Simulation summary

L10 FeNi [P4/mmm], +2% biaxial strain in the (001) plane
functional: LDA
density of states within about 0.2 eV of the Fermi level: 0.672 states/eV per atom
mean Fermi velocity: 4.315 10⁵ m/s
spin polarisation near the Fermi level: -32.22 %
largest spin moment on one atom: 2.499 μB
energy relative to the unstrained cell: 6.894 meV/atom
mean in-plane stress, positive in tension: 5.734 GPa
measured: unstrained FeNi (alloy, Fm-3m): ordered moment 2.6 μB (for Fe, neutron diffuse scattering)

B2 HfRu
functional: r²SCAN+rVV10
density of states within about 0.2 eV of the Fermi level: 0.180 states/eV per atom
mean Fermi velocity: 8.021 10⁵ m/s
shear modulus (Hill average): 112.0 GPa
Young's modulus (Hill average): 286.6 GPa
elastic constant C11: 421.8 GPa
elastic constant C12: 113.5 GPa

copper cadmium indium oxide (CuCdInO3) [P3m1, No. 156], pressure: 15 GPa
functional: r2SCAN
density of states within about 0.2 eV of the Fermi level: 0.309 states/eV per atom

beta-Bi2Pd, under biaxial strain of +2.4% in the (001) plane, other dimensions fixed
functional: PBE+D3(BJ)
density of states within about 0.2 eV of the Fermi level: 0.407 states/eV per atom
mean Fermi velocity: 8.536 10⁵ m/s
energy relative to the unstrained cell: 13.81 meV/atom
mean in-plane stress, positive in tension: 3.641 GPa

Ta-Pt-Al compound TaPtAl2 [Pmc2_1, No. 26], ε = +2% along [001], all other strain components zero
functional: PBEsol
density of states within about 0.2 eV of the Fermi level: 0.502 states/eV per atom
energy relative to the unstrained cell: 4.047 meV/atom
uniaxial stress, positive in tension: 4.067 GPa

Ta-W-Co compound TaWCo6 [P-6m2, No. 187]
functional: PBE
density of states within about 0.2 eV of the Fermi level: 0.847 states/eV per atom
spin polarisation near the Fermi level: 9.72 %
largest spin moment on one atom: 0.386 μB

Hf2Ti3N5 [I4/mmm]
functional: r2SCAN
density of states within about 0.2 eV of the Fermi level: 0.363 states/eV per atom

Ge5Si2C3 [R3m, No. 160], under +3.6% shear between [0001] and [11-20]
functional: PBE
density of states within about 0.2 eV of the Fermi level: 0.184 states/eV per atom
energy relative to the unstrained cell: 2.659 meV/atom
shear stress: 1.423 GPa

Li2PtZn [P4/mmm]
functional: PBEsol
density of states within about 0.2 eV of the Fermi level: 0.367 states/eV per atom

lead ferrotantalate [P4/mmm, No. 123], in the unit cell of Ba2FeTaO6
functional: PBE
density of states within about 0.2 eV of the Fermi level: 0.251 states/eV per atom
spin polarisation near the Fermi level: -58.13 %
largest spin moment on one atom: 3.633 μB
measured: unstrained Pb2FeTaO6 (alloy, R3m): ordered moment 3.08 μB (for Fe, 10 K, neutron powder diffraction)

SrCaFeNbO6 [F-43m, No. 216]
functional: AM05
remark: not the ground state
density of states within about 0.2 eV of the Fermi level: 0.246 states/eV per atom
spin polarisation near the Fermi level: 7.71 %
largest spin moment on one atom: 3.793 μB

ordered Ta0.5Nb0.5N [P-3m1, No. 164]
functional: PBEsol
density of states within about 0.2 eV of the Fermi level: 0.204 states/eV per atom

hcp Co [P63/mmc]
functional: WC
density of states within about 0.2 eV of the Fermi level: 0.838 states/eV per atom
mean Fermi velocity: 3.779 10⁵ m/s
spin polarisation near the Fermi level: -59.29 %
largest spin moment on one atom: 1.620 μB
measured: ordered moment 1.71 μB (powder, for Co)

Ni-Cu-Sn compound Ni3Cu3Sn2 [Pmm2, No. 25], under biaxial strain of +2% in the (100) plane
functional: vdW-DF
density of states within about 0.2 eV of the Fermi level: 0.539 states/eV per atom

WReS2Te2 [P-6m2, No. 187]
functional: SCAN
density of states within about 0.2 eV of the Fermi level: 0.402 states/eV per atom

ZrTi3Si3Ge [Pm], +1.6% biaxial strain in the (001) plane, other dimensions held
functional: PBE
density of states within about 0.2 eV of the Fermi level: 0.319 states/eV per atom
energy relative to the unstrained cell: 8.404 meV/atom
mean in-plane stress, positive in tension: 4.984 GPa